DFT results

[optB88-vdW] SnTiSe₄ (P1̄), In_Sn, 1 of 4 replaced: density of states within about 0.4 eV of the Fermi level = 0.416 states/eV per atom
[r²SCAN+rVV10] CdPbNa₂Cl₆ (R3), v_Cl⁰ (site 1 of 2), simulation box of 30 atoms: net spin moment of the cell = 1 μB, largest spin moment on one atom = 0.273 μB
[HSE] AlZnIr₂ (Fm3̄m), (110) surface plane, 6.3 Å thick film (remark: doubtful): density of states within about 0.2 eV of the Fermi level = 0.357 states/eV per atom
[PBE0] Zn₃Mg₃S₂Te₄ (Cm), Te_Zn⁰ (site 2 of 3), simulation box of 36 atoms: calculated widest gap near the Fermi level = 2.354 eV, calculated gap between filled and empty levels = 2.354 eV
[GGA-PBEsol] Sc₂SbSe (Pnma), (001) surface plane, 13.4 Å thick film: density of states within about 0.2 eV of the Fermi level = 0.797 states/eV per atom
[GGA-PBEsol] BaPt2Zn2 (I4/mmm), Sr substituting for Ba, 1 in 5: substitution energy = -0.14 eV
[SCAN+rVV10] hexagonal Sb2Te (P-3m1), Ca substituting for Sb (site 1 of 3), 1 in 24: density of states within about 0.4 eV of the Fermi level = 0.277 states/eV per atom
[LDA] Ge₃As₂P (C2/m) (remark: doubtful): mean electron effective mass = 0.14 electron masses
[r²SCAN] Al₃GaN₃P (Cm), v_N⁰ (site 6 of 6), simulation box of 32 atoms: calculated gap between filled and empty levels = 0.000 eV
[LDA] MoNb₅N₆ (P3̄1m) (remark: doubtful: it includes the strain energy of another functional's geometry): formation energy = -1.55 eV per atom
[HSE] Ag₂Te₃ (Immm), (010) surface plane, 13.0 Å thick film: calculated band gap = 0.00 eV
[HSE] Zn₂AgLa (Fm3̄m), (110) surface plane, 12.1 Å thick film: work function = 3.13 eV
[HISS] Al₅Ni₂Co₂Ru (Cm), (112̄0) surface plane, 8.1 Å thick film: net magnetic moment = 0.29 μB per atom
[optB88-vdW] NbMoVS₆ (Cm) (remark: doubtful: it includes the strain energy of another functional's geometry): formation energy = -1.11 eV per atom
[HSE] In₂SbBi (P4̄m2), Al_In, 1 of 16 replaced: calculated widest gap near the Fermi level = 0.298 eV, calculated gap between filled and empty levels = 0.298 eV
[HSE] ZrBi₂AgLiO₄Se₂ (I4̄m2): calculated band gap = 1.62 eV
[GW (G0W0 from r²SCAN)] SrSnS2 (Pmn21), (010) surface, 11.8 Å film: calculated smallest direct gap = 1.295 eV
[HSE] AlCu₂Ti (P6₃/mmc), (101̄0) surface plane, 10.6 Å thick film: density of states within about 0.2 eV of the Fermi level = 0.366 states/eV per atom
[HSE] BaN₃Cl (P2₁/m), (010) surface plane, 6.7 Å thick film: ionization potential = 6.33 eV
[GGA-PBEsol] IrMnHf₂ (Fm3̄m), Ni_Ir, 1 of 8 replaced: substitution energy = 1.45 eV
[MACE-MPA-0 (machine-learned potential)] Mg4Au3Cu (R-3m): shear modulus (Hill average) = 27.82 GPa, Young's modulus (Hill average) = 73.98 GPa, elastic constant C11 = 125.6 GPa, elastic constant C12 = 53.23 GPa, elastic constant C13 = 40.29 GPa, elastic constant C33 = 131.8 GPa
[r²SCAN] SrCa2Pd2 (P4/mbm), (100) surface, 11.8 Å film: work function = 2.95 eV
[GGA-PBEsol] PbK₂SeTe (P2₁/m), (010) surface plane, 11.3 Å thick film: surface energy = 0.22 J/m²
[GGA-PBEsol] Ru₂EuAs₂, thin (101)-oriented layer, roughly 8 Å in thickness, outermost As sites occupied by Si: mean distance to the nearest neighbour = 2.493 Å, height between the outermost atoms = 6.553 Å, distance from a replaced site to the nearest atom of the rest of the film = 2.290 Å
[r²SCAN+rVV10] Ru2Al3 (I4/mmm), (110) surface, 4.3 Å film: density of states within about 0.2 eV of the Fermi level = 0.814 states/eV per atom
[r²SCAN0] thortveitite-type Y₂Si₂O₇, Te_Si, 1 of 6 replaced: calculated widest gap near the Fermi level = 5.742 eV, calculated gap between filled and empty levels = 5.742 eV
[HSE] Pt₃Te₂Se (R32) (remark: doubtful: it includes the strain energy of another functional's geometry): formation energy = -0.22 eV per atom
[r²SCAN] AlPt₂Co₃, thin (110)-oriented layer, t_film ≈ 8 Å, surface ∥ parent {110}_tet, Ti replacing the outermost Al (remark: doubtful): density of states within about 0.2 eV of the Fermi level = 0.808 states/eV per atom, spin polarisation near the Fermi level = -51.85 %, largest spin moment on one atom = 2.231 μB
[GGA-PBEsol] IrNb₈ (I4/mmm), (100) surface plane, 14.5 Å thick film: density of states within about 0.2 eV of the Fermi level = 1.037 states/eV per atom
[GGA-PBEsol] GaSeS (P1), As substituting for Se (3-fold site), 8.33% As: lattice constant a = 3.717 Å, lattice constant b = 5.770 Å, lattice constant c = 6.936 Å, mean distance from the doped site to its 3 nearest neighbours = 2.419 Å, change in volume per atom = 1.573 %
[r²SCAN+SOC] SnTi₃H (Pm3̄m), v_H⁰, 35-site supercell, all Δμ = 0 relative to the elemental phases (remark: doubtful: it includes the strain energy of another functional's geometry): formation energy = 1.01 eV
[r²SCAN+rVV10] L-Ta₃LiO₈: volume = 11.3 Å³ per atom [experiment: Ta3LiO8 (C2/c): volume 11.41 Å³/atom (diffraction)]